DFT results

tetragonal La4PdZn (P4/mcc, no. 124), (101) surface, film 7.0 angstroms in thickness
functional: PBEsol
work function Φ: 3.0 eV

orthorhombic B7N4P3 (Imm2, no. 44)
functional: PBEsol
bulk modulus K: 252 GPa

cubic CrMnCoSi (F-43m, no. 216)
functional: r2SCAN
net spin moment: 2.0 μB/atom

tetragonal ScRu4Sn3 (I4/mmm, no. 139), (100) surface, film 6.7 angstroms in thickness
functional: PBEsol
specific surface energy: 1.8 J m-2

trigonal CoPdNi2 (P3m1, no. 156), (11-20) surface, film 7.7 angstroms in thickness
functional: PBEsol
calculated band-gap energy: 0.0 eV

hexagonal RbAuTe (P6_3/mmc, no. 194), (11-20) surface, film 4.7 angstroms in thickness
functional: r2SCAN
electron affinity (EA): 1.9 eV

Cu2SnCl6 (R3), sheet, 4 layers
functional: r2SCAN+rVV10
remark: doubtful
VBM depth below vacuum: 5.8 eV

monoclinic Zr7C3N4 (Cm, no. 8)
functional: HISS
electronic density of states near the Fermi level (within about 0.4 eV): 0.175 states/eV per atom

hexagonal BeLa3AlS7 (P6_3, no. 173), substitutional bismuth impurity at the sulfur site (BiS) (site 1 of 3), 1 of 28 replaced
functional: r2SCAN
net magnetic moment of the simulation cell (spin only): 1 μB
largest atomic spin magnetic moment: 0.193 μB

orthorhombic MgZnSn (Cmc2_1, no. 36), substitutional lithium impurity at the zinc site (LiZn), 1 of 8 replaced
functional: AM05
electronic density of states near the Fermi level (within about 0.4 eV): 0.248 states/eV per atom

SiSbSe3 (R-3), sheet, 1 layer
functional: r2SCAN+D3(BJ)
cleavage energy: 0.3 J m-2

monoclinic Hg2TeBr3 (P2_1/c, no. 14)
functional: LDA
calculated largest spacing between adjacent energy levels near the Fermi level: 1.729 eV
calculated energy gap between occupied and unoccupied states: 1.729 eV
experimental value: band gap = 2.03 eV (optical absorption edge)